| Compound | Symmetry | System | Theory | Remark | Result | expt. |
|---|---|---|---|---|---|---|
| ZrPd2Cu | Pmmn | (100) surface, 4.6 Å film | vdW-DF3-opt1 | - | calculated band gap 0.00 eV | - |
| Ba2Sr2Bi2S | I4/mmm | - | r2SCAN+SOC | - | volume 40.4 Å³/atom | - |
| scheelite-type BaWO4 | I41/a | - | DFT-r2SCAN | - | energy of formation -2.88 eV/atom | formation enthalpy -1703 kJ/mol (298 K) |
| Mo₃Ta₂S₅Se₅ | P1, No. 1 | Bi replacing Mo (Bi(Mo)) (next to 4 S and 2 Se), 1 out of 6 | MS-PBEl | doubtful: it includes the strain energy of another functional's geometry | substitution energy 4.43 eV | - |
| Pt₂FeTa(1 0 0) surface | I4/mmm, No. 139 | 7.7-Å-thick slab | DFT-r2SCAN | doubtful | work function 4.97 eV | - |
| Y3AgZn2 | P4/mmm | (101) surface, 6.7 Å film | DFT-PBEsol | - | surface energy 1.43 J/m2 | - |
| molybdenum(IV) telluride (MoTe₂) | P6̄m2, No. 187 | two-dimensional crystal, 2 monolayers | DFT-HSE06 | - | ionization energy 5.13 eV | MoTe2 (P63/mmc): ionisation energy 4.9 eV ((0001) face, photoemission) |
| SnPbS₂(0 1 0) surface | Pmmn, No. 59 | 5.8-Å-thick slab | r2SCAN-L | doubtful: it includes the strain energy of another functional's geometry | surface energy 0.04 J/m2 | - |
| cubic caesium silver iron chloride(1 1 0) surface | - | 14.3-Å-thick slab | DFT-HSE06 | not the ground state | electron affinity 4.88 eV | - |
| In₃Pd₂ | P3̄m1, No. 164 | Y replacing Pd (Y(Pd)), 8.33% Y-doped | optB88-vdW | - | density of states within about 0.4 eV of the Fermi level 0.353 states/eV per atom | - |
| FeRaLiF₆ | P312, No. 149 | neutral F vacancy defect (v(F)), 27-atom simulation cell, with respect to the elemental phases | DFT-HSE06 | doubtful: it includes the strain energy of another functional's geometry | defect formation energy 4.22 eV | - |
| CV₂ | P3̄m1, No. 164 | - | r2SCAN+SOC | - | density of states within about 0.4 eV of the Fermi level 0.532 states/eV per atom | - |
| InSc₃Li₄Te₈ | C2/m, No. 12 | - | DFT-PBEsol | - | volume 25.0 Å³/atom | - |
| Ir4Pt5 | I4/mmm | neutral Pt vacancy (next to 6 Ir and 6 Pt), 27-atom cell, Ir-rich | DFT-PBEsol | - | defect formation energy 1.27 eV | - |
| Ta3Cr | P4/mmm | (110) surface, 8.9 Å film | MS0 | - | work function 4.62 eV | - |
| Sn₃CuRh₄La₂ | P4̄m2, No. 115 | neutral Sn vacancy defect (v(Sn)) (4-fold site), 30-atom simulation cell, with respect to the elemental phases | DFT-HSE06 | doubtful: it includes the strain energy of another functional's geometry | defect formation energy 2.57 eV | - |
| H₂CuSeO₅ | P1̄, No. 2 | neutral interstitial F (Fᵢ), 36-atom supercell | TASK | - | net spin moment of the cell 3 μB; largest spin moment on one atom 0.768 μB | - |
| vacancy-ordered double perovskite Cs2TeCl6 | Fm-3m | - | DFT-r2SCAN | - | volume 32.6 Å³/atom | volume 31.65 Å³/atom (diffraction) |
| FePt2 | P63/mmc | - | DFT (LDA) | doubtful: it includes the strain energy of another functional's geometry | energy of formation -0.04 eV/atom | - |
| ZnMg₂SSe₂(1 0 0) surface | Cmc2₁, No. 36 | 12.3-Å-thick slab | DFT-r2SCAN | - | electron affinity 3.08 eV | - |
| Hg₂SiTe₄ | I4̄2m, No. 121 | - | HISS | - | calculated band gap 1.68 eV | - |
| Bi3AsTe3 | P21/m | - | DFT-PBEsol | - | shortest distance between two atoms 2.894 Å | - |
| AlHf₃N | Cmcm, No. 63 | - | DFT-HSE06 | - | density of states within about 0.4 eV of the Fermi level 0.380 states/eV per atom | - |
| Sn₂SrBaO₄ | Pmm2, No. 25 | - | DFT (LDA) | - | energy of formation -2.25 eV/atom | - |